First-principles data

In₄AlAs₅ (Cm, no. 8), -0.75% biaxial strain in the (100) plane | GGA-PBEsol | mean atomic volume 26.8 A^3/atom
Ti₂FeCoSb₂ (R3m, no. 160) | BEEF-vdW | mean atomic volume 17.4 A^3/atom
SrCaSn2O6 (Pmn21) | r²SCAN | mean atomic volume 12.9 A^3/atom
Ag₃BiO₆ (Cmmm, no. 65) | SevenNet-l3i5 (machine-learned potential) | mean atomic volume 14.1 A^3/atom
Hf₄Ni₄BiSb₃ (Fmm2, no. 42) | r2SCAN+rVV10 | mean atomic volume 20.9 A^3/atom
CoIr₃Ga₄ (Im3̄m, no. 229) | PET-OMat-S (machine-learned potential) | mean atomic volume 13.8 A^3/atom
PuRh3 (Pm-3m) | r²SCAN | mean atomic volume 15.6 A^3/atom; vs measured: volume 16.11 Å³/atom (diffraction)
NiGe₂ (Cmce, no. 64), +1% biaxial strain in the (010) plane | GGA-PBEsol | mean atomic volume 14.9 A^3/atom
PbSn₂HgSe₄ (Imma, no. 74), Imma order with 62% unlike pairs | r²SCAN | mean atomic volume 26.9 A^3/atom
RbVBr₃ (P6₃/mmc, no. 194) | GGA-PBEsol | mean atomic volume 29.5 A^3/atom; vs measured: volume 29.85 Å³/atom (diffraction)
KTlCdHfS₄ (I222, no. 23) | GGA-PBEsol | mean atomic volume 24.5 A^3/atom
FeCoSi (Pnma, no. 62), at 5 GPa | r²SCAN (remark: doubtful) | mean atomic volume 10.7 A^3/atom